First-principles data

crystal; symmetry; system; method; remark; result; experimental value
BaScO3; Pm-3m; -; HSE06; -; theoretical band gap Eg 0.0 eV; -
Hf2TiSiO8; I-4m2; at 3 GPa; PBEsol; -; "lowest ω_opt(Γ) (< 0 if imaginary) 98.00 cm^-1; lattice thermal conductivity at 300 K, averaged over x, y and z 5.504 W/(m K); lattice contribution to the thermal conductivity normal to the c axis at 300 K 5.449 W/(m K); c-axis component of the lattice thermal conductivity tensor at 300 K 5.614 W/(m K); average lattice thermal conductivity of the isotopically pure crystal at 300 K 5.517 W/(m K)"; -
CsKAl2Pb2; P4mm; -; r²SCAN; -; mean atomic volume 35 Å³ per atom; -
InGa5P3As3; P3m1; -; vdW-DF3-opt2; doubtful: it includes the strain energy of another functional's geometry; E_f -0.3 eV per atom; -
MAX-phase V2CGe; -; -; r²SCAN; -; "a-axis lattice constant 3.001 Å; c-axis lattice parameter 12.04 Å; volumetric mass density 6.599 g/cc; ⟨dNN⟩ 2.177 Å; smallest first-neighbour distance of vanadium 2.035 Å; first-shell V bond distance (max.) 2.035 Å"; a = 3.001, c = 12.25 Å (Cr2AlC type), density 6.5 g/cm³
HfMnGa; I4mm; -; r²SCAN; -; "single-crystal elastic constant C44 84.38 GPa; Poisson's ratio νH in the Hill approximation 0.301; vL (polycrystal) 4.836 km/s; vt (polycrystal) 2.580 km/s; Debye temperature from elastic constants 345.7 K"; -
NaLaTi2O6; C2/m; -; r²SCAN; -; mean atomic volume 16 Å³ per atom; -
AlInO2Cl2; Pmm2; -; LDA; -; theoretical band gap Eg 3.2 eV; -
ScInN2; R-3m; +1.6% biaxial strain in the (0001) plane; HSE06; -; theoretical band gap Eg 3.1 eV; -
Ni5Cu; P4/mmm; -; PBEsol; -; total magnetic moment per atom 0.5 μB per atom; -
LaAgSi; I41md; +2.4% biaxial strain in the (001) plane; PBEsol; without LO-TO splitting; highest-frequency Γ mode without LO–TO splitting 294 cm^-1; -
HfTiTe4; P2/m; -; rVV10; -; mean atomic volume 30 Å³ per atom; -
YInN2; P3m1; -; PBE0; -; theoretical direct gap Eg,dir 2.358 eV; -
LaPtGe2Sn; I4mm; -; PET-OMat-S (machine-learned potential); -; E_f -0.7 eV per atom; -
CrMoNi8; P4/m; -; r2SCAN+rVV10; -; electronic density of states near the Fermi level (within about 0.2 eV) 1.098 states/eV per atom; -
La3PAs2; Immm; -; PBEsol; -; lowest ω_opt(Γ) (< 0 if imaginary) 94.83 cm^-1; -
Be2CdZn2Te5; R3m; -; DD-r2SCANH; -; theoretical direct gap Eg,dir 2.682 eV; -
CsCaSb; P4/nmm; -; TASK; -; conduction-band effective mass 0.77 m0; -
BFCl2; Cmcm; at 3 GPa; RS-DDH; -; theoretical band gap Eg 8.6 eV; -
B5P3NSb; R3m; -; OFR2; doubtful: it includes the strain energy of another functional's geometry; E_f 0.0 eV per atom; -
InGaP2; P3m1; -2.25% uniaxial strain along [1-100]; LDA; -; mean atomic volume 22 Å³ per atom; -
Sc2CdGa; Fm-3m; on the lattice of Sc2ZnGa; OFR2; -; "electronic density of states near the Fermi level (within about 0.2 eV) 0.729 states/eV per atom; mean Fermi velocity ⟨vF⟩ 2.758 10⁵ m/s"; -
LaPdAu2; R3m; -; r²SCAN; -; E_f -0.7 eV per atom; -
magnesium orthogermanate (Mg2GeO4); Imma; -; HISS; -; mean atomic volume 10 Å³ per atom; Mg2GeO4 (Fd-3m): volume 10.01 Å³/atom (diffraction)